Computed values

CHGNet 0.3.0 (machine-learned potential) predicts that an ultrathin sheet of NbWSe3S (under an in-plane biaxial strain of +3.2%) has an elastic strain energy of 20.92 meV per atom and a mean normal membrane stress (tension positive) of 2.977 N/m.
DFT (LDA) gives Ti6CN5 [P2/m] (-1.5% uniaxial strain along [010]) a computed band gap of 0.0 eV.
PW91+U predicts that Sr2ZrTiO6 [P4mm, no. 99] (P = 2 GPa) has a me* of 0.65 m_e.
DFT-r2SCAN predicts that Sc4InN5 [Immm] (+3% biaxial strain in the (001) plane) has a maximum distance from N to its first-shell neighbors of 2.342 Å and a perpendicular strain ε⊥ along the (001) normal of -1.348 %.
PET-MAD-S 1.6 (machine-learned potential) predicts that GaAlNP [P3m1, no. 156] has a formation energy per atom of -0.6 eV per atom.
PET-MAD-S 1.6 (machine-learned potential) gives AlGaP2 [P3m1, no. 156] ((0001) plane strained biaxially by +2%) a volume per atom of 21 Å³ per atom.
DFT-PBE predicts that Pb2ZrSnO6 [P4/mmm, no. 123] has a me* of 0.28 m_e.
SevenNet-0 (machine-learned potential) predicts that HfVTi2O8 [Cmmm] (+1.6% uniaxial strain along [100], other dimensions held) has an elastic strain energy of 3.400 meV per atom and an axial stress under uniaxial loading (tensile positive) of 5.943 GPa.
DFT-PBE gives delta-tungsten mononitride a DOS(EF) of 0.515 states/eV per atom and a mean magnitude of the group velocity on the Fermi surface of 7.000 10⁵ m/s.
Measurements on FeCo2Ge (Fm-3m) at ambient pressure find a net moment of 1.44 μB/atom. DFT-PBE predicts that L21 FeCo2Ge (P = 10 GPa) has a net spin moment of 1.4 μ_B/atom.
DFT-PBE predicts that CdZn2O3 [Cmc21, no. 36] ((001) plane strained biaxially by -2%) has a lattice constant a of 3.312 Å, a unit-cell edge length b of 17.47 Å, a c lattice constant of 5.605 Å, a density of 5.962 g/cm³, a mean nearest-neighbor separation of 2.023 Å and a shortest O–neighbor distance in the first coordination shell of 1.976 Å.
DFT-PBEsol gives CuPt-ordered In2PAs [R3m, no. 160] ((0001) plane strained biaxially by -1%) a perpendicular strain ε⊥ along the (0001) normal of 0.619 %.
MACE-MPA-0 (machine-learned potential) predicts that thiospinel CuTi2S4 [Fd-3m] (+1% biaxial strain in the (001) plane) has an elastic strain energy of 1.217 meV per atom and a half-trace of the in-plane stress tensor (compression negative) of 1.102 GPa.
DFT-PBEsol gives Li2AsCl [P-6m2, no. 187] (P = 2 GPa) a volume per atom of 17 Å³ per atom.
DFT-r2SCAN predicts that ZrVMnOs [F-43m, no. 216] has a formation energy per atom of -0.2 eV per atom.
DFT-PBE predicts that AuIn8Sb [C222, no. 21] has a density of states within about 0.2 eV of the Fermi energy of 0.479 states/eV per atom.
In experiments on InGaP2 (alloy, F-43m), the band gap is 1.9 eV (295 K). DFT-PBEsol predicts that InGaP2 [P3m1, no. 156] has a computed lowest direct band-gap energy E_dir of 0.607 eV.
When ZnSe (P63mc) is measured, a = 4.003, c = 6.54 Å (wurtzite) and the density is 5.26 g/cm³ (wurtzite, 300 K). DFT-r2SCAN gives wurtzite ZnSe [P63mc] a lattice constant a of 3.999 Å, a c lattice constant of 6.571 Å, a density of 5.267 g/cm³ and a mean nearest-neighbor separation of 2.453 Å.
PET-MAD-S 1.6+D3(BJ) (machine-learned potential) predicts that Sc5GaN6 [C2/m] has a formation energy per atom of -2.0 eV per atom.
DFT (LDA) predicts that IrGe [Pnma, no. 62] ((001) plane strained biaxially by -0.5%) has a density of states within about 0.2 eV of the Fermi energy of 0.538 states/eV per atom.
AM05+U gives VSeO4 [P21/c] (spins alternating (010) planes) (remark: doubtful: it includes the strain energy of another functional's geometry) an energy relative to the ferromagnetically initialized configuration of 1.18 meV per V atom.
PET-MAD-S 1.6 (machine-learned potential) gives Hf3ZrNb2N6 [P3m1, no. 156] a C44 of 168.5 GPa, a Poisson's ratio from the Hill-averaged bulk and shear moduli of 0.285, a speed of sound (longitudinal, polycrystalline) of 5.889 km/s, a S-wave velocity of the polycrystalline material of 3.228 km/s and a Debye temperature ΘD from the average sound velocity of 474.9 K.
DFT-PBE gives Cd3SeTe2 [P63mc, no. 186] a volume per atom of 34 Å³ per atom.
Experiment gives unstrained BPO4 (high-cristobalite type, I-4) a refractive index of 1.597 (at 589 nm, mean index). Experiment gives unstrained BPO4 (tetragonal I-4) an electronic permittivity of 2.7 (single crystal, in the basal plane, 300 K, FTIR reflectivity). RPBE gives cristobalite-type boron orthophosphate [I-4, no. 82] ([110] axis strained by -1.5%, remaining dimensions unchanged) a relative permittivity εr (electronic contribution, averaged over directions) of 2.595 and a static refractive index n(0) averaged over directions of 1.611.
DFT-PBE gives BaPbHf2O6 [Pmm2] (+2.4% uniaxial strain along [001]) (remark: doubtful) a harmonic mean of the directional hole effective masses of 1.849 m_e.
DFT-r2SCAN gives NbW2MoSi8 [Cmmm, no. 65] ((100) plane strained biaxially by -3%) an elastic strain energy of 48.12 meV per atom and a half-trace of the in-plane stress tensor (compression negative) of -20.18 GPa.
DFT-r2SCAN predicts that tetragonal perovskite barium titanium oxide (uniaxially strained by +1.6% along [001]) (remark: doubtful) has a harmonic mean of the directional hole effective masses of 1.304 m_e.
BLYP gives Cs5ClBr4 [I4/m] (+1.5% shear strain between [100] and [001]) an elastic strain energy of 0.154 meV per atom and a shearing stress (τ) of 0.064 GPa.
TPSS gives InCu3O2 [R-3m, no. 166] a density of states within about 0.2 eV of the Fermi energy of 0.086 states/eV per atom.
GFN1-xTB (tight binding) gives HfSi2N4 [R3m, no. 160] ((11-20) plane strained biaxially by -3%) a harmonic mean of the directional hole effective masses of 1.576 m_e, an elastic strain energy of 19.42 meV per atom and a half-trace of the in-plane stress tensor (compression negative) of -10.43 GPa.
rVV10 predicts that sodium yttrium tetrafluoride [R-3m, no. 166] (remark: without LO-TO splitting) has a highest optical phonon frequency at Γ of 444 cm^-1.
LAK gives Au4In7Sb [Amm2] (at 3 GPa) a density of states within about 0.4 eV of the Fermi energy of 0.317 states/eV per atom.